Formula	Space group	Case	Theory	Remark	Result	measured
La2O2Se	P-3m1	+2% uniaxial strain along [0001], other dimensions held	TPSS	doubtful	electron effective mass 0.86 m_e	-
Cs2Co3O4	C2/c	-	r2SCAN meta-GGA	-	calculated gap between filled and empty bands at the mesh's k-points, which can be wider than the band gap (0 if under 0.1 eV) 1.31 eV	-
TiSn3S8	R-3m	-	r2SCAN meta-GGA	-	electron effective mass 0.59 m_e	-
RuNi₂Ga	Fm-3m	under 8 GPa pressure	PET-OMat-S (machine-learned potential)	-	volume 12.0 Å³/atom	-
RuAl₂	I4/mmm	-	r2SCAN meta-GGA	-	elastic constant C44 183.5 GPa; Poisson's ratio (Hill average) 0.203; longitudinal speed of sound in a polycrystal 7.660 km/s; transverse speed of sound in a polycrystal 4.677 km/s; elastic Debye temperature 642.5 K	RuAl2 (orthorhombic TiSi2 type, Fddd): Debye temperature = 520 K (ceramic, from elastic constants, ultrasonic pulse echo)
CaBe2As2	P-3m1	-2% uniaxial strain along [0001]	DFT (PBEsol)	-	lowest optical phonon at the zone centre (negative if imaginary) 87.78 cm⁻¹	-
MnCr2Te4	C2/m	-	DFT (PBEsol)	-	magnetic moment 0.22 μB/atom	-
Pb3C2Ge	P3m1	-	DFT-LDA	-	volume 20.9 Å³/atom	-
cuprite Cu₂O	-	(001) biaxial strain, ε = +1.6%	CHGNet 0.3.0 (machine-learned potential)	-	volume 13.1 Å³/atom	unstrained Cu2O (Pn-3m): volume = 12.96 Å³/atom (diffraction)
ZrHfMo₄N₆	P-3m1	-	DFT (PBEsol)	-	lattice constant a 2.893 Å; lattice constant c 17.23 Å; density 9.805 g/cm³; mean distance to the nearest neighbour 2.183 Å; shortest distance from Hf to its first shell of neighbours 2.244 Å; longest distance from Hf to its first shell of neighbours 2.244 Å	-
SrZrO₃	Amm2	-	DFT-LDA	-	lowest optical phonon at the zone centre (negative if imaginary) -34.81 cm⁻¹	-
AlNbO₄	P2₁/c	under 3 GPa pressure	MACE-MPA-0 (machine-learned potential)	-	volume 9.5 Å³/atom	-
1T-SnSe₂	-	-	r2SCAN+rVV10	-	calculated band gap 0.90 eV	band gap = 1.0 eV (CdI2 type (C6), indirect)
InAlO₃	R-3c	-	r2SCAN meta-GGA	doubtful: it includes the strain energy of another functional's geometry	formation energy -2.45 eV/atom	-
KMgAs	P4/nmm	-	DFT (PBEsol)	-	calculated smallest direct gap 1.244 eV	-
SnGeO4	Pnc2	-	AM05	-	volume 10.8 Å³/atom	-